We ran PET-OMat-S (machine-learned potential) on C [P43212] and found that its bulk modulus is 401 GPa. In experiments on C (diamond, Fd-3m), the bulk modulus is 440 GPa. When Mn2CoAuSb2 [R3m] is calculated with GGA-PBE, the net moment is 1.3 μB per atom. When NbTiO₄ [Cmmm] (shear strain of +1.12% between the [001] and [010] directions) is calculated with MACE-MPA-0 (machine-learned potential), the energy relative to the unstrained cell is 0.371 meV/atom and the shear stress is 0.922 GPa. We ran GGA-PBE on L11 PdPt and found that its density is 16.24 g/cm³, its mean distance to the nearest neighbour is 2.789 Å, its lattice constant a is 2.789 Å, its lattice constant c is 13.72 Å and its mean distance from the Pt site to its 12 nearest neighbours is 2.793 Å. We ran vdW-DF-cx on MoCo2B4 [Immm] (+1.5% biaxial strain in the (010) plane) and found that its density of states within about 0.2 eV of the Fermi level is 0.278 states/eV per atom, its energy relative to the unstrained cell is 6.945 meV/atom and its mean in-plane stress, positive in tension is 8.805 GPa. When wurtzite InSb [P63mc] (+3% biaxial strain in the (11-20) plane, other dimensions held) is calculated with GGA-PBE (remark: without LO-TO splitting), the top optical phonon is 156 cm⁻¹. In experiments on unstrained InSb (zincblende, F-43m), the highest zone-centre phonon is 179.6 cm⁻¹ (300 K, polarized micro-Raman). We ran GGA-PBE on PTaO4 [Cmcm] and found that its bulk modulus is 136 GPa. When SnTaSe₄ [P3̄m1] is calculated with r2SCAN+rVV10 (remark: doubtful: it includes the strain energy of another functional's geometry), the energy of formation is -0.6 eV per atom. When AuYNa₂I₆ [Fm3̄m] is calculated with GGA-PBE, the density is 4.180 g/cm³, the mean distance to the nearest neighbour is 3.250 Å, the lattice constant a is 12.02 Å and the mean distance from the I site to its 2 nearest neighbours is 3.005 Å. We ran PET-OMat-S (machine-learned potential) on HgCdMg₂Te₄ [Cm] and found that its lowest optical phonon at the zone centre (negative if imaginary) is 23.85 cm⁻¹. We ran PET-OMat-S (machine-learned potential) on AlPtMo₆ [Pm3̄] (+1.6% biaxial strain in (110), no Poisson relaxation) and found that its energy relative to the unstrained cell is 11.37 meV/atom and its mean in-plane stress, positive in tension is 7.152 GPa. We ran GGA-PBEsol on CoNiCu [P3m1] and found that its net moment is 0.7 μB per atom.